Calculated properties

When RbSb (No. 19) is calculated with r2SCAN+rVV10, the E_form is -0.57 eV/atom. In the lab, it shows a formation enthalpy of -100 kJ/mol (298.15 K, National Bureau of Standards selected value).
We ran PBEsol on HfNbCSn (No. 186) and found that its E_form is -0.68 eV/atom.
When ordered Tl2Cd0.5Hg0.5Se2 (No. 10) is calculated with N12, the E_form is -0.23 eV/atom.
When CeU3B3C5 (Pmm2) is calculated with SevenNet-0 (machine-learned potential), the E_form is -0.43 eV/atom.